DFT results

Crystal; Symmetry; System; Method; Remark; Volume [Å³/atom]; measured
ordered In₀.₂₅Ga₀.₅Al₀.₂₅P; Amm2, orthorhombic; (100) plane strained biaxially by -3%; PBEsol; -; 20.6; -
Ge1 In2 O7 Si1; Cm, monoclinic; (001) plane strained biaxially by +1.2%; PBEsol; -; 12.6; -
zincblende InSb; -; -; PET-OMat-S+D3(BJ) (machine-learned potential); -; 35.2; volume 33.85 Å³/atom (diffraction)
Au2 In3 Pd1; R3m, rhombohedral; at p = 4 GPa; MACE-MPA-0 (machine-learned potential); -; 22.0; -
defect chalcopyrite CdGa₂Se₄; -; -; PBEsol; -; 25.3; volume 25.28 Å³/atom (diffraction)
Cu1 O6 Sr2 W1; I4/m, tetragonal; -; PBE; -; 12.9; volume 12.32 Å³/atom (diffraction)
Hg1 Te1; F4̄3m, cubic; -; Stillinger-Weber (force field); -; 33.7; volume 33.50 Å³/atom (diffraction)
Al1 O6 Sr2 Ta1; C2/m, monoclinic; uniaxially strained by +1.5% along [010]; PBEsol; -; 11.9; -
TiAlAs; Fdd2; +3.6% biaxial strain in the (001) plane; PBE; -; 17.0; -
PbSn3S4; R-3m; at 3 GPa; CHGNet 0.3.0 (machine-learned potential); doubtful: it relaxed to a cell whose proportions differ from the given one's by over 8%; 23.6; -
S1 Si1 Te3; Cm, monoclinic; -; rev-vdW-DF2; -; 27.9; -
Ag1 Zr1; Pm3̄m, cubic; -; LDA; -; 19.0; Ag1 Zr1 (P4/nmm): volume 19.85 Å³/atom (diffraction)